Simulation summary

At the DFT-LDA level, SnVS$_{2}$Se$_{2}$ (Pm) (remark: doubtful: it includes the strain energy of another functional's geometry) shows a formation enthalpy of -0.57 eV per atom.

At the DFT (PBEsol) level, Zn$_{2}$TeSe (P$\bar{4}$m2) shows a maximum zone-centre phonon frequency ω$_{max}$ of the modelled cell of 197.4 1/cm and a mixing energy relative to ZnTe and ZnSe in the F$\bar{4}$3m structure of 22.93 meV atom⁻¹.

According to DFT (PBEsol), Ga$_{\mathrm{In}}$ in InCuSe$_{2}$ (R3m) (1 of 7 replaced) has a DOS within ~0.4 eV of E$_{F}$ of 0.155 states/eV per atom.

At the DFT (PBEsol) level, Cu$_{\mathrm{Pd}}$ in Pd$_{2}$Si (Fm$\bar{3}$m) (1 of 16 replaced) shows an energy of substitution of 1.25 eV.

At the DFT (PBEsol) level, InNi$_{2}$ZrCd (Cmmm) shows a theoretical band-gap energy of 0.00 eV.

When Co (Fm-3m) is measured, a = 3.554 Å (fcc, X-ray diffraction) and the density is 8.8 g/cm³ (fcc, 298 K). According to DFT (PBE), face-centered cubic Co has a lattice parameter a of 3.526 Å, a ρ of 8.926 g/cc, an average nearest-neighbour interatomic distance of 2.494 Å and an average distance d$_{avg}$ from Co to the 12 nearest atoms of 2.494 Å.

According to DFT (PBEsol), the (100) surface plane of SnPdAuAg (Pmn2$_{1}$) (9.4 Å thick film) has a DOS within ~0.2 eV of E$_{F}$ of 0.419 states/eV per atom.

At the MACE-MPA-0+D3(BJ) (machine-learned potential) level, the (110) surface plane of zinc-blende ZnO (9.8 Å thick film) shows an E$_{surf}$ of 1.26 J/m^2.

According to MACE-MPA-0 (machine-learned potential), the (110) surface plane of WSiO$_{4}$ (I4$_{1}$md) (8.7 Å thick film) has an E$_{surf}$ of 0.74 J/m^2.

According to vdW-DF2, Ca$_{\mathrm{Y}}$ in AgYMg (P31m) (1 of 9 replaced) (remark: doubtful: it includes the strain energy of another functional's geometry) has an energy of substitution of -0.16 eV.

At the r2SCAN meta-GGA level, neutral V$_{\mathrm{O}}$ in scheelite-type ReAgO$_{4}$ (calculated in a cell of 24 atoms) shows a mean outward relaxation of the nearest neighbours around the defect of -0.025 Å and a maximum atomic displacement in the host lattice of 1.440 Å.

At the SCAN level, a slab model of the (0001) surface of Tl (~14 Å thick, outermost Tl replaced by In) shows a work function φ of 3.85 eV.

According to PET-OMat-S (machine-learned potential), Ga$_{2}$TlLa$_{3}$Mg$_{3}$ (P$\bar{6}$) has a cell volume per atom of 26.8 Å³/atom.

At the revTPSS level, neutral H$_{\mathrm{i}}$ in hcp Li (P6$_{3}$/mmc) (vs. pure elements, 48 atoms/cell) (remark: doubtful: it includes the strain energy of another functional's geometry) shows an E$_{f}$ of -0.67 eV.

At the WC level, CoCuGe2 (Pmn21) (remark: doubtful: it includes the strain energy of another functional's geometry) shows a formation enthalpy of -0.11 eV per atom.

According to DFT (PBEsol), the (11$\bar{2}$0) surface plane of GaInN$_{2}$ (P3m1) (6.7 Å thick film) has an ionization potential of 5.54 eV.

According to DFT-LDA, Al$_{4}$GaP$_{4}$As (Cm) (remark: doubtful: it includes the strain energy of another functional's geometry) has a formation enthalpy of -0.53 eV per atom.

According to r2SCAN meta-GGA, a slab model of the (100) surface of Ni$_{2}$GeSi (~9 Å thick, outermost Ge replaced by Ti) has a work function φ of 3.73 eV.

At the r2SCAN meta-GGA level, a neutral H interstitial in Sr3Mg3N4 (P2/m) (30-atom cell, from the pure elements) (remark: doubtful: it includes the strain energy of another functional's geometry) shows an E$_{f}$ of -0.51 eV.

At the PET-OMAD-S (machine-learned potential) level, neutral V$_{\mathrm{Si}}$ in Ge$_{7}$Si (Amm2) (Ge-rich limit, 32-atom supercell) shows an E$_{f}$ of 2.20 eV.

At the DFT (PBEsol) level, the (11-20) surface of AuAlSn2 (P-3m1) (6.8 Å film) shows a DOS within ~0.2 eV of E$_{F}$ of 0.478 states/eV per atom.

According to r2SCAN meta-GGA, the (100) surface plane of Sn$_{2}$AgCo (Pmn2$_{1}$) (7.8 Å thick film) has a DOS within ~0.2 eV of E$_{F}$ of 0.608 states/eV per atom.

At the PBE+D3(BJ) level, TiHfBr$_{6}$Cl$_{2}$ (P2) (remark: doubtful) shows a directionally averaged hole effective mass (harmonic mean) of 1.299 m_e.

According to PET-OMAD-S (machine-learned potential), GaRu$_{2}$P (P2$_{1}$) has a formation enthalpy of -0.49 eV per atom.

As measured, As (grey amorphous) has a band gap of 1.2 eV (300 K). At the PW91 level, gray As shows a theoretical band-gap energy of 0.00 eV.

At the RPBE level, Se$_{\mathrm{N}}$ in rock-salt AlN (1 of 16 replaced) (remark: doubtful: it includes the strain energy of another functional's geometry) shows an energy of substitution of 8.71 eV.

Measurements on C (diamond, Fd-3m) find a shear modulus of 532.6 GPa (single crystal, GHz-ultrasonic interferometry) and a Young's modulus of 1000 GPa (298 K). According to PET-OMat-S (machine-learned potential), lonsdaleite (C) has a G$_{H}$ of 518.6 GPa, a VRH Young's modulus of 1107 GPa, an elastic tensor component C$_{11}$ of 1162 GPa, an elastic tensor component C$_{12}$ of 125.2 GPa, an elastic tensor component C$_{13}$ of -3.31 GPa and an elastic tensor component C$_{33}$ of 1278 GPa.

According to DFT-LDA, the (10$\bar{1}$0) surface plane of Hf$_{3}$Sb$_{2}$S$_{3}$ (P$\bar{6}$2m) (12.5 Å thick film) (remark: doubtful: it includes the strain energy of another functional's geometry) has an E$_{surf}$ of 1.37 J/m^2.

According to DFT (PBEsol), neutral V$_{\mathrm{N}}$ (site 1 of 2) in Ti$_{5}$CN$_{4}$ (C2/m) (calculated in a cell of 30 atoms) has a DOS within ~0.4 eV of E$_{F}$ of 0.366 states/eV per atom.

As measured, SiO2 (C2221) has a volume of 15.08 Å³/atom (diffraction). At the DFT-LDA level, orthorhombic tridymite (SiO$_{2}$) (C222$_{1}$) shows a cell volume per atom of 12.9 Å³/atom.

According to DFT (PBEsol), Ti$_{\mathrm{La}}$ in CuLaOSe (P4/nmm) (1 of 8 replaced) has a total spin magnetic moment of the cell of 1 μ_B and a maximum local spin moment of 0.668 μ_B.

At the PBE+D3(BJ) level, HfZrSn2S4Se4 (C2/m) shows a G$_{H}$ of 19.28 GPa, a VRH Young's modulus of 48.98 GPa, a maximum zone-centre phonon frequency ω$_{max}$ of the modelled cell of 306.4 1/cm, a mixing energy relative to HfSnS$_{2}$Se$_{2}$ and ZrSnS$_{2}$Se$_{2}$ in the P2/m structure of 0.267 meV atom⁻¹ and a Voigt-Reuss-Hill Poisson ratio ν$_{VRH}$ of 0.270.